| Crystal | Symmetry | experiment | Method | Remark | Result |
|---|---|---|---|---|---|
| NiAg6 | R-3m | - | SCAN+rVV10 | doubtful: it includes the strain energy of another functional's geometry | ΔEf 0.17 eV per atom |
| laurite (RuS₂) | - | volume = 14.72 Å³/atom (diffraction) | r2SCAN+D3(BJ) | - | average volume per atom 14.7 Å³ per atom |